MoAlO₃ (R-3, No. 148)
functional: derived from the RPA on the spins' coupling (on r²SCAN+U's orbitals)
RPA energy of the ferromagnetic state relative to the most stable antiparallel order: 742 meV per magnetic atom

Fe₃AsO₆ (R-3, No. 148)
functional: r²SCAN+U
mass density: 3.94 g/cm^3

Ga₅Ta₂Ge₄ (Pmma, No. 51)
functional: the learned potential PET-MAD, at its own relaxed structure and not DFT's
volume after relaxation with a machine learning potential: 18.74 A^3/atom
formation energy from a machine learning potential at its own optimized geometries: -0.038 eV per atom
energy relative to competing phases from a machine-learning potential at its own optimized geometries: 135 meV/atom

AgFe₂Ge (P-3, No. 147)
functional: r²SCAN
enthalpy of formation: 0.01 eV per atom

FeLiS₂ (R3m, No. 160)
functional: r²SCAN
mass density: 2.66 g/cm^3
atomization energy per atom: 3.86 eV per atom

VMgO₂ (P2/c, No. 13)
functional: r²SCAN
largest local moment: 2.06 μB
spontaneous magnetization: 0.00 T
min(E_non-FM) − E_FM: -404 meV per magnetic atom

Th₅CdSe₄ (R-3m, No. 166)
functional: r²SCAN+rVV10
bulk elastic modulus: 96 GPa

PtTi (P2₁/m, No. 11)
functional: r²SCAN
cell volume per atom: 15.5 A^3/atom
measured: PtTi (Pm-3m): volume 16.26 Å³/atom (diffraction)

GeIr₂O₅ (P-1, No. 2)
functional: r²SCAN
cell volume per atom: 10.6 A^3/atom

FeV₂Ti₅C₈ (I4/mmm, No. 139)
functional: r²SCAN
cell volume per atom: 9.6 A^3/atom

Cr₂VC(0 2 1) surface (Cmcm, No. 63), nonmagnetic calculation
functional: r²SCAN
specific surface energy: 3.20 J m-2

BiZnNa(2 0 1) surface (Pnma, No. 62)
functional: r²SCAN+rVV10
specific surface energy: 0.47 J m-2